Computed values

## cubic pyrochlore silver antimonate
DFT (r2SCAN) results
volume: 14 Å³ per atom
experimental value: volume 13.44 Å³/atom (298 K, diffraction)

## trigonal CdZnS2 [No. 156], -2.4% uniaxial strain along [1-100]
Stillinger-Weber (force field) results
volume: 22 Å³ per atom

## α-cristobalite SiO2 [P41212], -1% uniaxial strain along [001]
MACE-MPA-0+D3(BJ) (machine-learned potential) results
volume: 14 Å³ per atom
experimental value: unstrained SiO2 (P41212): volume 14.40 Å³/atom (338 K, diffraction)

## tetragonal SnSiGe2 [No. 115]
DFT (PBE) results
volume: 26 Å³ per atom

## monoclinic Zr5C2N3 [No. 12]
SevenNet-0 (machine-learned potential) results
volume: 13 Å³ per atom

## orthorhombic HfTi5Si6 [No. 47], at 20 GPa
DFT (PBEsol) results
volume: 13 Å³ per atom

## rhombohedral Hf2Ti3C5 [No. 166], +0.5% biaxial strain in the (0001) plane
PET-MAD-S 1.6 (machine-learned potential) results
volume: 11 Å³ per atom

## HgZnSeTe [R3m], -2% biaxial strain in the (10-10) plane
DFT (r2SCAN) results
volume: 28 Å³ per atom

## tetragonal copper gallium oxide (CuGaO2) [No. 99]
DFT (LDA) results
volume: 12 Å³ per atom
experimental value: CuGaO2 (R-3m): volume 11.32 Å³/atom (diffraction)

## Ga6P5As [P3m1]
GFN1-xTB (tight binding) results
volume: 23 Å³ per atom

## cubic NbV4Mo [No. 216]
DFT (PBEsol) results
volume: 14 Å³ per atom

## tetragonal Ba2HfO4 [No. 139], -2% uniaxial strain along [001]
PET-OMat-S (machine-learned potential) results
volume: 17 Å³ per atom